DFT results

According to B3PW91, ordered Cs0.5Rb0.5Cl (space group P-3m1) has a calculated direct gap Eg,dir of 6.792 eV.
According to LAK, the indium nitride InN has a calculated direct gap Eg,dir of 0.232 eV. When InN (P63mc) is measured, the band gap is 0.7 eV (photoluminescence).
At the GFN1-xTB (tight binding) level, Co3NiSi4 (space group R3) (+3% uniaxial strain along [1-100]) shows an E_strain of 4.924 meV/atom and a tension-positive uniaxial stress of 4.326 GPa.
According to vdW-DF-cx, SrMgGe (space group F-43m) (on the lattice of CaMgGe) has an electron effective mass of 0.34 m0.
At the PET-OMat-S+D3(BJ) (machine-learned potential) level, the calcium magnesium silicide CaMgSi (space group Pnma) shows a lowest Γ-point phonon frequency excluding acoustic modes (imaginary reported as negative) of 125.7 1/cm.
At the PET-OMat-S (machine-learned potential) level, the neodymium tantalum oxide NdTaO4 (space group P2/c) ((010) in-plane biaxial strain of +1%) shows a V/N of 13.7 Å³/atom. Experiment gives unstrained NdTaO4 (C2/c) a volume of 13.06 Å³/atom (diffraction).
At the PET-OMAD-S (machine-learned potential) level, AlB2N3 (space group C2/m) (remark: doubtful: it includes the strain energy of another functional's geometry) shows an E_form of -0.98 eV per atom.
At the DFT-r2SCAN level, CoNi3Si2 (space group Pmc21) (+4.5% shear strain between [100] and [010]) shows an average DOS within approximately ±0.4 eV of the Fermi level of 0.495 states/eV per atom, an E_strain of 6.322 meV/atom and a shear stress of 4.165 GPa.
According to PBE+U, BaLa2FeO5 (space group P4/mbm) has a maximum local spin moment of 3.690 Bohr magnetons.
At the DFT-r2SCAN level, SiC (space group Pmma) shows a V/N of 10.6 Å³/atom. As measured, SiC (24-layer polytype, R3m) has a volume of 10.37 Å³/atom (diffraction).
According to DFT-PBE, a sheet of GeO (fixed NiO cell) (remark: without LO-TO splitting) has a highest optical phonon frequency at Γ of 484 1/cm.
At the PBE0@PBE level, the sodium yttrium gold chloride Na2YAuCl6 (space group Fm-3m) shows a calculated direct gap Eg,dir of 4.362 eV.
According to DFT-PBEsol, Ta2NbPAs2 (space group Pm) has a calculated band gap Eg of 0.00 eV.
According to rVV10, the chromium molybdenum oxide CrMo3O12 (space group Pm) has a V/N of 12.7 Å³/atom.
At the DFT (LDA) level, Cd4Sb2Se (space group P-6m2) shows an E_form of 0.01 eV per atom.
According to GLLB-SC, β-NaFeO2-type ZnGeN2 has a calculated band gap Eg of 2.78 eV. In the lab, it shows a band gap of 3.4 eV (photoluminescence).
At the DFT-PBEsol level, BaCaF2Cl2 (space group R-3m) shows a calculated band gap Eg of 3.16 eV.
At the DFT-PBE level, Ga2Al2BP5 (space group R3m) (under uniaxial strain of -1.5% in the [11-20] direction) shows a V/N of 18.9 Å³/atom.
According to SevenNet-0 (machine-learned potential), the barium manganese arsenide BaMn2As2 (space group I4/mmm) ((110) in-plane biaxial strain of +3%, no out-of-plane cell relaxation) has an E_strain of 9.638 meV/atom and a mean in-plane stress σ∥ (positive = tensile) of 2.237 GPa.
At the PBE+D3(BJ) level, the titanium chloride TiCl4 (space group P2/c) (remark: without LO-TO splitting) shows a highest optical phonon frequency at Γ of 442 1/cm.
According to DFT-PBEsol, ordered HgS0.5Se0.25Te0.25 (space group P3m1) (remark: doubtful) has a V/N of 28.6 Å³/atom.
According to DFT-PBEsol, HoN (space group Fm-3m) (remark: doubtful) has an average DOS within approximately ±0.2 eV of the Fermi level of 0.628 states/eV per atom and a spin polarization P close to the Fermi level of -92.44 %.
According to DFT-PBEsol, Ge2STe (space group Cm) (-3% biaxial strain in the (100) plane) has a V/N of 22.2 Å³/atom.
According to DFT (LDA), the tungsten carbide W6C5 (space group C2/m) (ε = +1.5% along [100], all other strain components zero) (remark: doubtful) has an E_strain of 4.931 meV/atom.
According to rVV10, NbOBr3 (space group C2/m) has a lowest Γ-point phonon frequency excluding acoustic modes (imaginary reported as negative) of 31.26 1/cm.
According to DFT-PBE, ordered Hf0.75Zr0.25O2 (space group P-4m2) ((001) in-plane biaxial strain of -2%) has a length of lattice vector a of 3.535 angstrom, a lattice parameter c of 10.58 angstrom, a density of 9.484 g/cm³, a mean distance to the closest neighbouring atom of 2.058 angstrom, a minimum first-shell coordination distance d_min of O of 2.058 angstrom and a maximum distance from O to its first-shell neighbors of 2.059 angstrom.
According to DFT-PBEsol, the nickel phosphide Ni3P (space group P6_3/mmc) has an average DOS within approximately ±0.2 eV of the Fermi level of 0.820 states/eV per atom.
At the DFT-PBE level, a sheet of platinum tin sulfide PtSn2S6 shows a mean distance to the closest neighbouring atom of 2.481 angstrom, a z_max − z_min of the atomic positions of 3.005 angstrom, a length of lattice vector a of 3.659 angstrom, a unit-cell parameter b of 18.91 angstrom and a mean bond length between the Pt site and its 6 nearest neighbours of 2.412 angstrom.
At the BLYP level, ordered Rb0.5Na0.5PbCl3 (space group P4/mmm) (6 GPa) shows an electron effective mass of 0.37 m0.
According to DFT-PBEsol, the lead mercury fluoride PbHgF3 (space group R3c) has an average DOS within approximately ±0.2 eV of the Fermi level of 0.557 states/eV per atom.
According to DFT-PBEsol, ordered PbZr0.5Ti0.5O3 (space group I4/m) ((001) in-plane biaxial strain of -1.2%) has a length of lattice vector a of 5.584 angstrom, a lattice parameter c of 8.195 angstrom, a density of 8.441 g/cm³, a mean distance to the closest neighbouring atom of 2.099 angstrom, a minimum first-shell coordination distance d_min of Pb of 2.608 angstrom and a maximum distance from Pb to its first-shell neighbors of 3.107 angstrom.
At the DFT-r2SCAN level, TiMoN2 (space group P63/mmc) shows an average DOS within approximately ±0.2 eV of the Fermi level of 0.595 states/eV per atom, a modulus of rigidity (Hill average) of 213.6 GPa, a Hill-averaged Young's modulus of 525.6 GPa, a C11 of 552.7 GPa, a C12 of 195.1 GPa and a C13 of 166.1 GPa.